| Crystal | Space group | System | Functional | Remark | Result | experiment |
|---|---|---|---|---|---|---|
| Ge₂MoNiPd₂ | P4̄m2 | (100) in-plane biaxial strain of -1.6% | MACE-MPA-0 (machine-learned potential) | - | volume 14.9 Å³/atom | - |
| O₂PbSeTi | Pmm2 | - | DFT-PBE | - | mean electron mass 0.21 m_e | - |
| NiSi₂Zr | Pmn2₁ | uniaxially strained by +3% along [001], zero transverse strain | PET-OMat-S (machine-learned potential) | - | energy relative to the unstrained cell 6.777 meV/atom; uniaxial stress, positive in tension 4.869 GPa | - |
| MgO₆Sn₂Zn | Cm | - | DFT-PBE | doubtful | hole mass (harmonic mean over directions) 3.140 m_e | - |
| CoNiO₄ | - | freestanding sheet | PW91 | - | calculated band gap 0.00 eV | - |
| tantalum dioxide fluoride (TaO₂F) | P4/mmm | - | DFT-PBEsol | - | volume 15.2 Å³/atom | - |
| Al₂GaO₆Sc | R3 | [11̄00], [0001] shear strain component = +3.38% | DFT-r2SCAN | - | mean distance to the nearest neighbour 1.893 Å; shortest distance from Al to its first shell of neighbours 1.851 Å; longest distance from Al to its first shell of neighbours 2.008 Å | - |
| CrN₂W | P6̄m2 | - | DFT-PBEsol | doubtful | spin polarisation near the Fermi level 16.23 %; largest spin moment on one atom 0.471 μB; energy relative to the P-62m order 52.53 meV/atom | - |
| Mg₃SSe₂ | P3̄m1 | - | DFT-r2SCAN | - | mean electron mass 0.32 m_e | - |
| anhydrous magnesium chloride (MgCl₂) | P4₂/mnm | (001) in-plane biaxial strain of -1% | DFT-PBEsol | - | mean electron mass 0.36 m_e | - |
| cubic tricesium antimonide | Fm3̄m | [110] axis strained uniaxially by -2.4% | RPBE | - | calculated band gap 1.12 eV | unstrained Cs3Sb (DO3, Fm-3m): band gap 1.6 eV |
| AgCZr₂ | P6₃/mmc | - | PET-OMat-S (machine-learned potential) | - | lowest optical phonon at the zone centre (negative if imaginary) 37.85 cm⁻¹ | - |
| Ir2CoNi5Si8 | Pm | +1.5% biaxial strain in the (001) plane | DFT-r2SCAN | - | density of states within about 0.4 eV of the Fermi level 0.301 states/eV per atom | - |
| B2 AlIr | Pm3̄m | - | rSCAN | - | volume 13.4 Å³/atom | - |
| GaIn₅Se₂Te₄ | - | freestanding sheet, +1% equibiaxial in-plane strain | DFT-PBE | - | electron affinity 4.00 eV | - |
| AuGa₃ | Pm3̄n | - | DFT-r2SCAN | - | density 9.405 g/cm³; mean distance to the nearest neighbour 2.694 Å; lattice constant a 5.234 Å; mean distance from the Ga site to its 14 nearest neighbours 3.042 Å | - |
| S₁₀Sn₄Ti | P3̄m1 | - | MACE-MPA-0+D3(BJ) (machine-learned potential) | without LO-TO splitting | top optical phonon 362 cm-1 | - |
| LiAuF6 | R-3 | +1.6% biaxial strain in the (0001) plane | DFT-PBEsol | - | energy relative to the unstrained cell 0.440 meV/atom; mean in-plane stress, positive in tension 0.332 GPa | - |
| Ga₃O₆Sc | Cm | - | DFT-PBEsol | doubtful | hole mass (harmonic mean over directions) 1.035 m_e | - |
| GaP₂Y | P4̄m2 | - | PET-OMAD-S+D3(BJ) (machine-learned potential) | - | lowest optical phonon at the zone centre (negative if imaginary) 50.07 cm⁻¹ | - |
| BaPbZr2O6 | Pmm2 | +1.5% biaxial strain in the (001) plane | DFT (LDA) | doubtful | hole mass (harmonic mean over directions) 1.621 m_e | - |
| O₂SnZn | P4mm | - | PBE+D3(BJ) | without LO-TO splitting | top optical phonon 518 cm-1 | - |
| lithium niobate-type magnesium titanium trioxide | - | - | SevenNet-0+D3(BJ) (machine-learned potential) | - | energy of formation -3.04 eV/atom | MgTiO3 (R-3): formation enthalpy -1570 kJ/mol (298 K, Kubaschewski's thermochemical tables) |
| CoNiW₂ | P4/mmm | - | DFT-PBE | not the ground state; doubtful | lattice constant c 5.294 Å | - |
| carborundum (SiC) | P3m1 | - | DFT-PBE | - | mean electron mass 0.34 m_e | SiC (α, wurtzite, P63mc): electron mass 0.6 m_e |
| C₂HfZr | P4/mmm | - | DFT-PBE | - | density of states within about 0.2 eV of the Fermi level 0.142 states/eV per atom; shear modulus (Hill average) 171.5 GPa; Young's modulus (Hill average) 412.5 GPa; elastic constant C11 455.1 GPa; elastic constant C12 134.0 GPa; elastic constant C13 104.4 GPa | - |
| C₃PbSi₃Sn | P3m1 | [11̄00], [0001] shear strain component = +3% | rVV10 | - | density of states within about 0.2 eV of the Fermi level 0.208 states/eV per atom; energy relative to the unstrained cell -0.692 meV/atom; shear stress -0.310 GPa | - |
| HfMo₂O₈V | P4̄m2 | - | PET-OMat-S (machine-learned potential) | doubtful: it relaxed to a cell whose proportions differ from the given one's by over 8% | shear modulus (Hill average) 44.73 GPa; Young's modulus (Hill average) 123.4 GPa; elastic constant C11 296.6 GPa; elastic constant C12 161.0 GPa; elastic constant C13 115.7 GPa; elastic constant C33 205.1 GPa | - |
| InGa5As2Sb4 | P3m1 | - | PET-MAD-S 1.6 (machine-learned potential) | - | elastic constant C44 27.64 GPa; Poisson's ratio (Hill average) 0.254; Vickers hardness (empirical estimate) 4.632 GPa; longitudinal speed of sound in a polycrystal 4.120 km/s; transverse speed of sound in a polycrystal 2.367 km/s; elastic Debye temperature 258.4 K | - |
| CdSeTeZn | P3m1 | [112̄0] axis strained uniaxially by +1.6% | SevenNet-0 (machine-learned potential) | - | volume 29.9 Å³/atom | - |
| AgCuTa2O6 | R32 | +0.5% uniaxial strain along [0001] | optB86b-vdW | - | calculated band gap 0.80 eV | - |
| galena (lead monosulfide) | Fm3̄m | uniaxially strained by +2.4% along [001], zero transverse strain | revPBE | doubtful: the differences between the cells may be largely numerical noise or rounding | lowest optical phonon at the zone centre (negative if imaginary) -36.40 cm⁻¹ | - |